- LuBO3 [Pnma], at 3 GPa: DFT-PBEsol (remark: doubtful) a-axis length 5.326 Å, unit cell dimension b 4.891 Å, c-axis length 7.458 Å, ⟨d⟩ from the Lu site to its 9 NNs 2.385 Å
- Cs2AgSbCl6 double perovskite [Fm-3m]: DFT-PBEsol a-axis length 10.57 Å, density ρ 3.987 g/cm³, average nearest-neighbor distance 2.859 Å, shortest center-to-vertex distance in the Cl coordination polyhedron 2.639 Å, distance from chlorine to the furthest atom in its first coordination sphere 2.644 Å [expt.: a = 10.713 Å (powder X-ray diffraction)]